Computed values

Zn₂AsBr in R3m by PBE+D3(BJ) => cell parameter a 4.125 angstrom, unit cell dimension c 20.36 angstrom, calculated density 4.742 g/cm³, mean distance to the closest neighbouring atom 2.440 angstrom
2H-cadmium(II) iodide in P3̄m1 by PBEsol (remark: doubtful: it includes the strain energy of another functional's geometry) => total energy with respect to the R3̄m structure 0.19 meV atom⁻¹
tetramanganese nitride in Pm3̄m by PW91 (remark: doubtful) => volume per atom 10 Å³ per atom; vs expt.: volume 11.57 Å³/atom (diffraction)
GdPd₂Ga in Pnma by PBE+U => largest single-site spin moment (m_max) 6.920 μ_B
Sn₃Ge₂SiN₈ in C2/m, -1% [001] uniaxial strain by PBEsol => me* 0.16 m_0
LiAsSe2 in R-3m by HSE03 => calculated E_gap 1.2 eV; vs expt.: LiAsSe2 (Cc): band gap 1.06 eV (powder)
Rb4Ni6AuSn2 in R-3m by PBE => largest single-site spin moment (m_max) 0.540 μ_B
Y₂ScInN₄ in Cm, under biaxial strain of -1% in the (001) plane by r2SCAN (remark: without LO-TO splitting) => maximum zone-center phonon frequency (no LO-TO splitting) 607 1/cm
KYSn2O6 in Amm2 by LAK => volume per atom 13 Å³ per atom
lithium indate in P6₃/mmc by vdW-DF-C09 => volume per atom 14 Å³ per atom
Al₇N₂P₃As₂ in Imm2 by PW91 => volume per atom 18 Å³ per atom
nickel orthogermanate in Fd3̄m, +1.5% biaxial (001) strain at constant perpendicular cell length by LDA => largest single-site spin moment (m_max) 1.530 μ_B; vs expt.: unstrained Ni2GeO4 (cubic, Fd-3m): ordered moment 2.2 μB (for Ni, 4.2 K)
HfTiN in Cmmm, under biaxial strain of -3% in the (010) plane by PET-OMat-S (machine-learned potential) => volume per atom 13 Å³ per atom
cubic tungstic oxide, -2.4% [111] uniaxial strain by MACE-MPA-0 (machine-learned potential) => volume per atom 14 Å³ per atom; vs expt.: unstrained WO3 (P21/c): volume 13.24 Å³/atom (diffraction)
CdHgSeTe in R3m, +1% [0001] uniaxial strain by PBEsol => volume per atom 32 Å³ per atom
3C-carborundum in F4̄3m, under 4 GPa pressure by PBE => calculated E_gap 1.4 eV; vs expt.: SiC (3C, F-43m) at ambient pressure: band gap 2.39 eV
ordered CdS₀.₅Se₀.₅ in P3m1 by PBEsol => lowest zone-centre optic mode frequency (negative when imaginary) 36.91 1/cm
Ga₇Te₁₀ in R32, under biaxial strain of +1% in the (0001) plane by PBE => out-of-plane strain ε⊥ for the (0001) orientation -0.317 %
CoIr in P3̄m1 by PBE => magnetic moment 0.8 Bohr magnetons per atom
Sc₃InAl₂N₆ in P4mm by PBEsol => calculated minimum direct band gap 0.369 eV
Pt₂TlS₃ in P3̄m1 by PBE => cell parameter a 7.202 angstrom, unit cell dimension c 6.243 angstrom, calculated density 8.179 g/cm³, mean distance to the closest neighbouring atom 2.489 angstrom, min. S–1NN distance 2.360 angstrom, longest S–neighbour distance in the first coordination sphere 2.416 angstrom
Zr₄H₅ in P4̄2m by PBEsol => electronic DOS in a window of about ±0.2 eV centered on the Fermi energy 0.483 states/eV per atom
TaVO5 in P21/m, -1% uniaxial strain along [100] by PBEsol => cell parameter a 3.858 angstrom, b 3.721 angstrom, unit cell dimension c 12.41 angstrom, calculated density 5.811 g/cm³, mean distance to the closest neighbouring atom 1.813 angstrom, min. Ta–1NN distance 1.903 angstrom
antifluorite dimagnesium germanide, under 2 GPa pressure by r2SCAN => me* 0.24 m_0; vs expt.: Mg2Ge (CaF2 type, Fm-3m) at ambient pressure: electron mass 0.18 m_e (lowest conduction subband at X)
Sc2InGaN4 in P3m1 by PBEsol => hole eff. mass (directional harmonic avg.) 0.618 m_0
VAl in P4/mmm by PBE => calculated density 4.531 g/cm³, mean distance to the closest neighbouring atom 2.662 angstrom, cell parameter a 2.662 angstrom, unit cell dimension c 4.029 angstrom, mean distance between the vanadium site and the 12 closest atoms 2.726 angstrom
KRbBi₂F₈ in P2/m by PBEsol => formation energy from the elements -2.6 eV/atom
ZrVN₂ in P4/mmm by PBE => magnetic moment 0.3 Bohr magnetons per atom
AlBAs2 in Cm, +1% biaxial strain in the (001) plane by PBEsol => volume per atom 19 Å³ per atom
Au₈O₃S in P4̄2m, under biaxial strain of +0.8% in the (001) plane by PBEsol => volume per atom 19 Å³ per atom
Pd₆Ge₂Si in P6̄2c by PBEsol => electronic DOS in a window of about ±0.4 eV centered on the Fermi energy 0.236 states/eV per atom
Zn₇SSe₆ in Imm2 by PET-OMAD-S (machine-learned potential) (remark: without LO-TO splitting) => maximum zone-center phonon frequency (no LO-TO splitting) 308 1/cm